{"compound": "trigonal lead bismuth oxide (PbBi2O6)", "space_group": "#162", "method": "HSE", "E_f [eV/atom]": -0.85}
{"compound": "monoclinic LiGaSTe", "space_group": "#9", "method": "GGA-PBEsol", "static dielectric constant ε0": 9.6}
{"compound": "trigonal indium gallium telluride (InGaTe2)", "space_group": "#156", "method": "HSEsol", "calculated lowest direct band-gap energy E_dir [eV]": 0.865, "direction-averaged hole mass mh (harmonic mean) [m₀]": 0.219}
{"compound": "orthorhombic intermetallic MnFePdNi5", "space_group": "#38", "method": "GGA-PBEsol", "bulk modulus K [GPa]": 212}
{"compound": "orthorhombic In5P3Sb2", "space_group": "#44", "system": "(001) plane strained biaxially by +3%", "method": "GGA-PBEsol", "volume per atom [Å3/atom]": 29.4}
{"compound": "cubic calcium gallium oxide (Ca6Ga2O)", "space_group": "#225", "method": "GGA-PBEsol", "lowest q = 0 optical phonon frequency ν_opt (minus sign if imaginary) [1/cm]": -67.42}
{"compound": "triclinic barium calcium mercury phosphide (BaCaHgP2)", "space_group": "#1", "system": "P1 ordered phase, 64% dissimilar pairs", "method": "HSE", "calculated energy gap [eV]": 1.04}
{"compound": "monoclinic Sc2Ge2O7", "space_group": "#15", "method": "r²SCAN", "volume per atom [Å3/atom]": 12.5}
{"compound": "orthorhombic strontium lanthanum selenide (Sr3LaSe4)", "space_group": "#65", "method": "r²SCAN", "E_f [eV/atom]": -2.31}
{"compound": "Zr7W6O30", "space_group": "P3", "method": "r²SCAN", "lowest q = 0 optical phonon frequency ν_opt (minus sign if imaginary) [1/cm]": 47.19}
{"compound": "A15 V3Pd", "space_group": "Pm-3n", "measured": "volume = 14.07 Å³/atom (diffraction)", "method": "r²SCAN", "volume per atom [Å3/atom]": 13.7}
{"compound": "tetragonal zinc gallium aluminum oxide (ZnGaAlO4)", "space_group": "#82", "method": "GGA-PBEsol", "E_f [eV/atom]": -2.12}
{"compound": "hexagonal B2Cl3I3", "space_group": "#174", "method": "GLLB-SC", "calculated lowest direct band-gap energy E_dir [eV]": 4.888}
{"compound": "trigonal MoW2Se3Te3", "space_group": "#156", "method": "PBEsol+DMFT", "largest long-lived d-shell local moment in the paramagnetic state [Bohr magnetons]": 0.119, "maximum instantaneous local moment of a d shell [Bohr magnetons]": 1.815, "quasiparticle mass renormalisation": 1.050}
{"compound": "hexagonal intermetallic TaCu5", "space_group": "#189", "method": "r²SCAN", "a-axis length [angstrom]": 4.489, "unit-cell parameter c [angstrom]": 4.344, "crystallographic density Dx [g/cm^3]": 10.92, "mean nearest-neighbor separation [angstrom]": 2.577}
{"compound": "orthorhombic intermetallic Mn5In", "space_group": "#65", "method": "BEEF-vdW", "remark": "doubtful", "electronic density of states near the Fermi level (within about 0.2 eV) [states/eV per atom]": 0.989, "near-EF spin polarization [%]": -2.26, "largest single-site spin moment (m_max) [Bohr magnetons]": 3.088}
{"compound": "tetragonal tantalum chromium carbide (Ta4CrC4)", "space_group": "#87", "method": "GGA-PBEsol", "electronic density of states near the Fermi level (within about 0.2 eV) [states/eV per atom]": 0.315}
{"compound": "Cd2MnPN4", "space_group": "Fmm2", "method": "GGA-PBEsol", "E_f [eV/atom]": -0.10}
{"compound": "tetragonal intermetallic Y3Ru2Al", "space_group": "#123", "system": "at the lattice parameters of Y3Ru2In", "method": "GGA-PBEsol", "mean nearest-neighbor separation [angstrom]": 2.964, "⟨dNN⟩ (Al site, 14-fold coordination) [angstrom]": 3.331}
{"compound": "monoclinic Sn3SiC", "space_group": "#8", "method": "GGA-PBEsol", "E_f [eV/atom]": 0.50}
{"compound": "orthorhombic intermetallic CaNi2Pd2Al6", "space_group": "#38", "system": "at the lattice parameters of CaNi2Pd2Ga6", "method": "HSE", "calculated energy gap [eV]": 0.00}
{"compound": "tetragonal cesium manganese fluoride (Cs2MnF4)", "space_group": "#139", "method": "r²SCAN", "volume per atom [Å3/atom]": 19.7}
{"compound": "kyanite (Al2SiO5)", "system": "ε_[010] = +3%, uniaxial", "measured": "unstrained Al2SiO5 (kyanite, P-1): band gap = 9.4 eV (300 K, normal-incidence specular reflectance)", "method": "HSE", "calculated energy gap [eV]": 7.54}
{"compound": "Fe2AlB2", "space_group": "Cmmm", "system": "+1.8% shear strain between [100] and [001]", "method": "PBEsol+DMFT", "largest long-lived d-shell local moment in the paramagnetic state [Bohr magnetons]": 0.674, "maximum instantaneous local moment of a d shell [Bohr magnetons]": 1.768, "quasiparticle mass renormalisation": 2.148}
{"compound": "tetragonal SrPdZnAsSb", "space_group": "#129", "method": "HSE", "calculated energy gap [eV]": 0.00}
{"compound": "tetragonal intermetallic La12Zn3Al", "space_group": "#123", "method": "HSE", "electronic density of states near the Fermi level (within about 0.4 eV) [states/eV per atom]": 1.022}
{"compound": "orthorhombic barium calcium zinc arsenide (BaCaZn4As4)", "space_group": "#65", "method": "GGA-PBEsol", "E_f [eV/atom]": -0.58}
{"compound": "rhombohedral NbS2H", "space_group": "#160", "method": "rVV10", "calculated lowest direct band-gap energy E_dir [eV]": 1.902}
{"compound": "rhombohedral silver iodide (AgI3)", "space_group": "#166", "system": "under 6 GPa pressure", "method": "HSE", "volume per atom [Å3/atom]": 32.8}
{"compound": "monoclinic NbPtS2Se2", "space_group": "#6", "system": "under 3 GPa pressure", "method": "TPSS", "electronic density of states near the Fermi level (within about 0.2 eV) [states/eV per atom]": 0.476}
{"compound": "AgInGeSe4", "space_group": "I-4", "method": "WC", "direction-averaged hole mass mh (harmonic mean) [m₀]": 0.191}
{"compound": "monoclinic Zr2S3Se", "space_group": "#8", "method": "optB86b-vdW", "electronic density of states near the Fermi level (within about 0.2 eV) [states/eV per atom]": 0.303}